Simulation summary

We ran PET-MAD-S 1.6 (machine-learned potential) on Be3ZnO4 (I-42m) (+1% biaxial strain in the (001) plane) and found that its volume is 8 Å3/atom.
When orthorhombic GaAg6Sb (Pmm2) is calculated with PBEsol, the volume is 18 Å3/atom.
We ran PBEsol on tetragonal Al4Co (I4/m) and found that its volume is 14 Å3/atom.
When trigonal Ga5InAs5Sb (P3m1) (biaxially strained by +1.2% in the (0001) plane) is calculated with GFN1-xTB (tight binding), the volume is 25 Å3/atom.
We ran PBE on rhombohedral ordered SnS0.5Se0.5 (R-3m) and found that its volume is 26 Å3/atom.
When monoclinic ordered RbAuI2.5Cl0.5 (Cm) is calculated with r2SCAN, the volume is 40 Å3/atom.
When monoclinic MnPb4S2Te3 (C2/m) (biaxially strained by +3% in the (001) plane) is calculated with CHGNet 0.3.0 (machine-learned potential), the volume is 32 Å3/atom.
When rhombohedral PdCoRu2Si8 (R3m) (external pressure of 6 GPa) is calculated with PET-OMAD-S (machine-learned potential), the volume is 14 Å3/atom.
When orthorhombic ordered PtSn0.5Si0.5 (Pmn2_1) (biaxially strained by +1% in the (001) plane) is calculated with r2SCAN, the volume is 17 Å3/atom.
We ran rSCAN on L12 Ag3Au and found that its volume is 17 Å3/atom.
When TiPbO3 (P4mm) is measured, the volume is 12.67 Å³/atom (158 K, diffraction). When cubic TiPbO3 (Pm-3m) is calculated with PW91, the volume is 13 Å3/atom.
In experiments on ZrSiO4 (I41/amd), the volume is 10.91 Å³/atom (diffraction). When ZrSiO4 (F-43m) is calculated with PBE (remark: doubtful), the volume is 24 Å3/atom.
We ran PET-MAD-S 1.6 (machine-learned potential) on hexagonal InSc2 (P6_3/mmc) and found that its volume is 23 Å3/atom.
We ran PBE on MgHg3Ti2Se8 (C2) and found that its volume is 29 Å3/atom.
We ran PBE on cubic SnNiCuAg (F-43m) and found that its volume is 15 Å3/atom.
We ran PBEsol on Pd2ScHg (Fm-3m) and found that its volume is 17 Å3/atom.
We ran MACE-MPA-0 (machine-learned potential) on monoclinic B6N5P (Cm) (biaxially strained by +2% in the (010) plane) and found that its volume is 7 Å3/atom.
When unstrained SiO2 (P6222) is measured, the volume is 13.23 Å³/atom (diffraction). We ran PBEsol on SiO2 (P6222) (-1.5% uniaxial strain along [1-100]) and found that its volume is 14 Å3/atom.
When PbSnO2 (P4mm) (+1% uniaxial strain along [110]) is calculated with LDA, the volume is 18 Å3/atom.
We ran PBE on orthorhombic SnTi2Ba3O9 (Cmmm) (biaxially strained by +1% in the (001) plane) and found that its volume is 14 Å3/atom.
When Mn2PdZn (P4/mmm) (+1% biaxial strain in the (001) plane) is calculated with PET-OMat-S (machine-learned potential), the volume is 15 Å3/atom.
When orthorhombic ordered Mg0.375Cd0.375Zn0.25O (Pmm2) (biaxially strained by -1.5% in the (001) plane) is calculated with MACE-MPA-0 (machine-learned potential), the volume is 11 Å3/atom.
We ran vdW-DF-cx on trigonal ZnSiN2 (P3m1) and found that its volume is 11 Å3/atom.
When orthorhombic ordered W0.5Mo0.5 (Ama2) (uniaxial strain ∥ [010]: -1.2%) is calculated with PBE, the volume is 16 Å3/atom.